First-principles data

La2RuRhGe2 [#115] by DFT-r2SCAN -> V/N 22.1 Å^3/atom
ScPd2 [P6222] by r2SCAN+rVV10 -> V/N 16.3 Å^3/atom
SrCaSi [P4/nmm] by r2SCAN+rVV10 -> V/N 30.9 Å^3/atom; vs experimental value: SrCaSi (Pnma): volume = 30.63 Å³/atom (diffraction)
KNaSr3Ir8Si8 [#65] by r2SCAN+rVV10 -> V/N 18.6 Å^3/atom
Ba2AgRuO6 [#12] by DFT-r2SCAN -> V/N 14.4 Å^3/atom
UCu5 [F-43m] by DFT-r2SCAN -> V/N 14.4 Å^3/atom
YMnGe2 [#63] by DFT-r2SCAN -> V/N 19.5 Å^3/atom
CsCuTiTe3 [#63] by r2SCAN+rVV10 -> V/N 30.2 Å^3/atom
La3ThNb8Al16 [#123] by DFT-r2SCAN -> V/N 19.4 Å^3/atom
CuCrO4 [P-1] by r2SCAN+U+rVV10 -> V/N 12.3 Å^3/atom
Bi2ThO4Te [#123] by r2SCAN+rVV10 -> V/N 18.1 Å^3/atom
Ga16BiAs15 [P3m1] by r2SCANh -> V/N 23.1 Å^3/atom